Calculated properties

Within HSE03, ordered Sc0.5Al0.5N (space group #12) is found to have a theoretical band-gap energy of 1.7 eV.
The (100) facet of Cs3BrI2 (space group #65) (film 15.7 angstroms in thickness) was studied in PBE0@PBE, where its theoretical band-gap energy equals 5.0 eV.
The (010) facet of Ga2AlN3 (space group #44) (film 9.5 angstroms in thickness) was studied in HSE06@PBE, where its theoretical band-gap energy equals 3.2 eV. Measurements on Ga2AlN3 (alloy, P63mc) find a band gap of 4.09 eV (film, photoluminescence peak).
Within PBEsol, Fe2RuPb (space group #225) is found to have a theoretical band-gap energy of 0.0 eV.
BiSbTe3 (space group #160) was studied in PBE+D3(BJ) (remark: doubtful: the gap is so narrow that the bands may be crossed or inverted), where its theoretical band-gap energy equals 0.1 eV.
Within r²SCAN, the (11-20) facet of ordered Sn0.5Ge0.5S0.5Se0.5 (space group #160) (film 8.0 angstroms in thickness) is found to have a theoretical band-gap energy of 1.1 eV.
Within HSE06, Pb2STe (space group P4/mmm) is found to have a theoretical band-gap energy of 0.5 eV.
4H-SnS2 was studied in GLLB-SC, where its theoretical band-gap energy equals 2.1 eV. As measured, SnS2 (P63mc) has a band gap of 2.22 eV (4-layer polytype, optical absorption).
Within RPBE, YIn2GaN4 (space group #8) is found to have a theoretical band-gap energy of 0.5 eV.
Within PBE0@PBE, CaC2-II (space group C2/c) is found to have a theoretical band-gap energy of 4.0 eV.
Within HSE06, a 2D slab of ZrSnS4 (space group #10) (1 ML) is found to have a theoretical band-gap energy of 1.1 eV.
HfGe2N4 (space group Fd-3m) was studied in r²SCAN, where its theoretical band-gap energy equals 2.8 eV.
Within HSE06, wolframite-type ScTaO4 (space group #13) is found to have a theoretical band-gap energy of 5.8 eV.
ordered Cd0.5Mg0.5MoO4 (space group #3) was studied in PBE, where its theoretical band-gap energy equals 2.4 eV.
Within AM05, the (010) surface of MgZn3O4 (space group Amm2) (11.7 Å film) (remark: doubtful: the gap is so narrow that the bands may be crossed or inverted) is found to have a theoretical band-gap energy of 0.1 eV. Measurements on Mg0.25Zn0.75O (alloy, wurtzite, P63mc) find a band gap of 3.8 eV (film, 300 K, optical absorption).
Within HSE06, a 2D slab of ordered GaS0.5Se0.5 is found to have a theoretical band-gap energy of 3.1 eV.
Within r²SCAN, the (100) facet of LaScGe (space group #139) (film 8.6 angstroms in thickness) is found to have a theoretical band-gap energy of 0.0 eV.
Within optB88-vdW, fluorite-type TiH2 is found to have a theoretical band-gap energy of 0.0 eV. Measurements on it find a band gap of 0 eV (metallic, no gap).
Within r²SCAN+rVV10, a (001)-oriented slab of PdGe (≈10 Å thick, Ge → Si substitution at the outermost Ge sites) is found to have a theoretical band-gap energy of 0.0 eV.
PbZnO2 (space group #152) was studied in PBE0@PBE, where its theoretical band-gap energy equals 3.6 eV.
The (110) surface of HfSiTe4 (space group Cmc21) (11.4 Å film) was studied in LAK, where its theoretical band-gap energy equals 0.7 eV.
The (001) facet of rock-salt AgCl (space group #225) (film 21.8 angstroms in thickness) was studied in PBEsol, where its theoretical band-gap energy equals 0.8 eV. As measured, bulk AgCl (Fm-3m) has a band gap of 3.0 eV.
Within optB86b-vdW, a sheet of beta-GaSe (space group P63/mmc) (1 layer) is found to have a theoretical band-gap energy of 2.0 eV. Experimentally, GaSe (P63/mmc) has a band gap of 2.3 eV (film, 3 layers, 77 K, scanning tunnelling spectroscopy).
Within HSE06@PBE, Bi3SbS6 (space group #8) is found to have a theoretical band-gap energy of 1.5 eV.